Simulation summary

BaSiN2 (Cmce, orthorhombic)
functional: G0W0 with spin-orbit coupling
theoretical Eg: 4.61 eV
measured: optical gap 4.1 eV (roughly, at an unstated temperature)

CdIn2GeN4 (Pmn21)
functional: G₀W₀@r²SCAN (with r²SCAN's spin-orbit coupling added)
theoretical Eg^dir (G0W0+SOC): 1.35 eV
theoretical G₀W₀+SOC gap difference Eg(direct) − Eg(fundamental): 0.00 eV

strontium orthogermanate (Pna2_1, orthorhombic), Li_i defect
functional: the study of a defect (r²SCAN, against HSE06's band edges, with one trapped carrier's self-interaction removed)
E_form (mid-gap Fermi level, growth conditions favoring the defect): -0.07 eV
ΔEf of the interstitial (EF at mid-gap, μ of the pure element): -1.36 eV

GeAs4Te7 (0001) (P-3m1, trigonal)
functional: r²SCAN+rVV10
EA (semi-local DFT): 4.42 eV
ionization potential (semilocal DFT): 4.64 eV

wurtz-stannite Cu2HgSiS4
functional: r²SCAN+rVV10, averaged at 300 K
⟨mh*⟩: 1.11 m0

La2PdCu5 (211) (P2_1/m, monoclinic)
functional: DFT (r2SCAN)
remark: perhaps lowered by a distortion
specific surface energy: 1.06 J m⁻²

Hf2TaAlC2 (P63/mmc)
functional: DFT (r2SCAN)
elastic shear modulus: 130 GPa
Young's modulus of elasticity: 315 GPa

Ni6Zn5Al (P2/m)
functional: DFT (r2SCAN)
bulk modulus B: 171 GPa

BaMg2O3 (Immm)
functional: r²SCAN+U ΔSCF, scaled to measurement
energy of the first 4f→5d absorption band of Ce³⁺: 3.09 eV
Eem(Ce³⁺, 5d → 4f): 2.91 eV

Bi4Se3S3 (Pmc21), (001) surface
functional: band alignment in G0W0 (on r²SCAN's bands)
G₀W₀ ionization energy (IE) of the lowest-energy facet: 6.19 eV
E_vac − E_CBM (G_0W_0): 4.45 eV

Ta5Ni (C2/m, monoclinic)
functional: DFT (r2SCAN)
elastic shear modulus: 64 GPa
Young's modulus of elasticity: 175 GPa

chalcopyrite cadmium tin phosphide (110)
functional: the study of adsorption in HSE06+D4 (starting from r²SCAN's structures)
HSE06-D4 adsorption energy of CO: -0.70 eV